DFT results

PBEsol gives hexagonal SnNi3 (P6_3/mmc) an atomic volume of 12.4 Å³ per atom. When SnNi3 (P63/mmc) is measured, the volume is 12.89 Å³/atom (diffraction).

HSE06 gives orthorhombic ZnHg2S3 (Cmc2_1) a computed minimum vertical band gap of 1.254 eV.

MACE-MPA-0 (machine-learned potential) gives monoclinic MnSc2C2 (C2/m) an incompressibility of 121 GPa.

rVV10 predicts that Cd(Ag) in triclinic AgSe2O5 (P-1) (1/4 substitution) (remark: doubtful) has a computed largest gap near EF of 1.263 eV.

HSEsol gives rhombohedral Sn3Ni2 (R-3c) an average DOS within approximately ±0.2 eV of the Fermi level of 0.353 states/eV per atom.

r²SCAN predicts that As(Se) in monoclinic Cd4PbS3Se2 (C2/m) (1/10 substitution) has an a of 13.24 Å, a length of lattice vector b of 3.977 Å, a lattice parameter c of 9.783 Å, a mean dopant-site bond length (CN = 6) of 2.800 Å and a relative change in volume per atom of -0.348 %.

MACE-MPA-0 (machine-learned potential) predicts that Hf2MoSi2 (P4/mbm) has an elastic stiffness coefficient c44 of 143.0 GPa, a Voigt-Reuss-Hill Poisson ratio ν_VRH of 0.270, a longitudinal wave speed cL in a polycrystal of 5.465 km/s, a polycrystalline transverse sound velocity of 3.069 km/s and a Debye temperature derived from elastic moduli of 399.0 K.

PBEsol gives orthorhombic AlGa2InIrCa (Pmma) a wavenumber of the lowest-lying optical phonon at the Brillouin zone centre (negative if imaginary) of 53.20 cm^-1.

r²SCAN gives the (100) surface plane of monoclinic PtFe (C2/m) (17.3-Å-thick slab) an average DOS within approximately ±0.2 eV of the Fermi level of 0.669 states/eV per atom, a spin polarization ratio near the Fermi energy of -56.72 % and a highest spin magnetic moment among all atomic sites of 3.347 μ_B.

MACE-MPA-0 (machine-learned potential) gives neutral Va(Zr) in tetragonal ZrTi2CrN4 (I4/mmm) (32-atom supercell, referenced to the pure elements) a formation energy E_f of 3.37 eV.

LDA predicts that a neutral Sb-on-I antisite in SbTeI (C2/m) (36-atom cell, from the pure elements) (remark: doubtful: it includes the strain energy of another functional's geometry) has a formation energy E_f of 2.44 eV.

r²SCAN predicts that the (101) surface plane of tetragonal U2SbN2 (I4/mmm) (10.9-Å-thick slab) has an E_vac − EF of 2.64 eV.

r²SCAN gives trigonal Mo2TiSiC4 (P3m1) an a of 3.310 Å and a lattice parameter c of 10.36 Å.

WC gives tetragonal Pt6CrV (P4/mmm) an average DOS within approximately ±0.4 eV of the Fermi level of 0.969 states/eV per atom, a spin polarization ratio near the Fermi energy of 54.08 % and a highest spin magnetic moment among all atomic sites of 2.943 μ_B.

HSE06 predicts that Bi(Si) in tetragonal Cu2SrSiS4 (I-42m) (1/4 substitution) has a computed largest gap near EF of 2.000 eV and a computed energy separation between the highest filled and lowest empty states of 0.000 eV. When undoped Cu2SrSiS4 (trigonal) is measured, the band gap is 3.4 eV.

MS-PBEl gives the (100) surface of YSc2N3 (P4/nmm) (9.8 Å film) (remark: doubtful: it includes the strain energy of another functional's geometry) a surface energy per unit area of 2.28 J/m².